Calculated properties

Ag₂SSnTe₃Zn [Cm, monoclinic] by PBEsol => unit cell dimension a 8.452 Å, b 8.670 Å, c 7.537 Å, mass density 5.896 g cm⁻³, average nearest-neighbor distance 2.516 Å, conventional unit-cell parameter β 123.8 degrees
Zr4N5 [I4/m], -0.8% biaxial strain in the (001) plane by r2SCAN => unit cell dimension a 7.205 Å, c 4.487 Å, mass density 6.201 g cm⁻³, average nearest-neighbor distance 2.188 Å, distance from nitrogen to the closest atom in its first coordination shell 2.184 Å, distance from N to its farthest first-shell neighbor 2.366 Å
silica [P6₃22, hexagonal], uniaxial strain ε = -1.6% along [112̄0] by HSE06 (remark: doubtful: two programs disagree under PBEsol) => unit cell dimension a 5.059 Å, c 8.570 Å [measured: unstrained SiO2 (β-tridymite (intermediate), P6322): a = 5.01 Å]
CaCdNb₄O₁₂ [C2/m, monoclinic], uniaxial strain ε = -0.5% along [010] by HSE06 => unit cell dimension a 11.13 Å, b 9.060 Å, c 5.263 Å, mass density 5.077 g cm⁻³, average nearest-neighbor distance 2.011 Å, distance from niobium to the closest atom in its first coordination shell 1.958 Å
As₅Bi₃Te₆ [Pm, monoclinic], +1% equibiaxial strain in (001) by r2SCAN => unit cell dimension a 7.294 Å, b 4.225 Å, c 14.17 Å, mass density 6.847 g cm⁻³, average nearest-neighbor distance 2.784 Å, distance from bismuth to the closest atom in its first coordination shell 2.796 Å
C₄₀H₂₄S₂ [P1̄, triclinic], under 2 GPa pressure by rVV10 => unit cell dimension a 7.027 Å, b 8.288 Å, c 11.59 Å, mass density 1.567 g cm⁻³, average nearest-neighbor distance 1.181 Å, distance from carbon to the closest atom in its first coordination shell 1.084 Å [measured: C40H24S2 (P-1): a = 7.505, b = 8.63, c = 11.651 Å (single crystal, 200 K, single-crystal X-ray diffraction, on the paper's own axes)]
AgMgTe₄Zn₂ [Ama2, orthorhombic] by r2SCAN => unit cell dimension a 8.750 Å, b 8.966 Å, c 12.44 Å, mass density 5.265 g cm⁻³, average nearest-neighbor distance 2.667 Å
cesium lead bromide [Cmcm, orthorhombic] by HSE06 => unit cell dimension a 4.534 Å, b 15.35 Å, c 11.47 Å, mass density 4.824 g cm⁻³, average nearest-neighbor distance 3.163 Å, distance from lead to the closest atom in its first coordination shell 3.017 Å [measured: CsPbBr3 (orthorhombic, Pnma): density = 4.86 g/cm³]
CdMgO₆Sn₄ [Pm, monoclinic], +1% equibiaxial strain in (001) by r2SCAN+D3(BJ) => unit cell dimension a 5.726 Å, b 4.006 Å, c 9.144 Å, mass density 5.602 g cm⁻³, average nearest-neighbor distance 2.088 Å, distance from magnesium to the closest atom in its first coordination shell 1.935 Å
In5GaN5As [Cm], -1% biaxial strain in the (001) plane by r2SCAN => unit cell dimension a 13.34 Å, b 3.542 Å, c 8.632 Å, mass density 6.660 g cm⁻³, average nearest-neighbor distance 2.148 Å, distance from gallium to the closest atom in its first coordination shell 2.012 Å
Ti4AgAl5 [P4/mmm] by r2SCAN => unit cell dimension a 2.837 Å, c 19.98 Å, mass density 4.484 g cm⁻³, average nearest-neighbor distance 2.818 Å
Co₄Ni₃Pd₃ [P3m1, trigonal], uniaxial strain ε = +2% along [112̄0] by PBEsol => unit cell dimension a 2.581 Å, c 20.46 Å, mass density 10.15 g cm⁻³, average nearest-neighbor distance 2.466 Å, distance from cobalt to the closest atom in its first coordination shell 2.399 Å, distance from Co to its farthest first-shell neighbor 2.633 Å